Calculated properties

We ran r²SCAN+U on Ca5Y3Mn3Ti5O24 (P1, #1) and found that its bulk modulus is 174 GPa.
When SrTiSi2O7 (Cmcm, #63) is calculated with r²SCAN+rVV10, the bulk modulus is 110 GPa.
When In26AlP27 (F-43m, #216) is calculated with r²SCAN+rVV10, the bulk modulus is 71 GPa.
We ran r²SCAN+U on BaSiF6 (R-3m, #166) and found that its bulk modulus is 62 GPa.
When Ho5GaS4 (I4/m) is calculated with r2SCAN meta-GGA, the bulk modulus is 91 GPa.
We ran r2SCAN meta-GGA on Y2Al3Si (R-3m, #166) and found that its bulk modulus is 90 GPa.
When TaPd6Pt (I4/mmm, #139) is calculated with r2SCAN meta-GGA, the bulk modulus is 206 GPa.
When Cu2MnSnTe4 (I-42m, #121) is calculated with r2SCAN meta-GGA, the bulk modulus is 48 GPa.
When NiCo3Sb3S5 (R3) is calculated with r2SCAN meta-GGA, the bulk modulus is 103 GPa.
We ran r2SCAN meta-GGA on Mg4VO5 (I4/m, #87) and found that its bulk modulus is 172 GPa.
We ran r²SCAN+rVV10 on SrLaPt (Pmmn, #59) and found that its bulk modulus is 26 GPa.
When Sn2Te3 (Pnma) is calculated with r²SCAN+rVV10, the bulk modulus is 26 GPa.
When Cu7Zn4Sn (P-1, #2) is calculated with r2SCAN meta-GGA, the bulk modulus is 130 GPa.
When Y5Ga2Sb (I4/mcm, #140) is calculated with r2SCAN meta-GGA, the bulk modulus is 61 GPa.
We ran r2SCAN meta-GGA on Ba3BP3O12 (Ibca, #73) and found that its bulk modulus is 66 GPa.
We ran r2SCAN meta-GGA on Au3Zn (R2) and found that its bulk modulus is 145 GPa.
When Ba8Sr7MoO4(O2)14 (P1) is calculated with r2SCAN meta-GGA, the bulk modulus is 59 GPa.
When MgAs2 (C2/m, #12) is calculated with r²SCAN+rVV10, the bulk modulus is 41 GPa.
When CaAgBi2 (P4/nmm, #129) is calculated with r²SCAN+rVV10, the bulk modulus is 49 GPa.
We ran r²SCAN+rVV10 on half-Heusler PrPtBi and found that its bulk modulus is 93 GPa.
We ran r²SCAN+rVV10 on AuHg8As15 (Cm, #8) and found that its bulk modulus is 26 GPa.
When InTe (P63/mmc, #194) is calculated with r2SCAN meta-GGA, the bulk modulus is 16 GPa. Experiment gives InTe (I4/mcm) a bulk modulus of 28.7 GPa (high-pressure diffraction).
We ran r²SCAN+U on Sr2CrO4 (I4/mmm) and found that its bulk modulus is 136 GPa.
When Nb15PtC8 (Cm, #8) is calculated with r2SCAN meta-GGA, the bulk modulus is 227 GPa.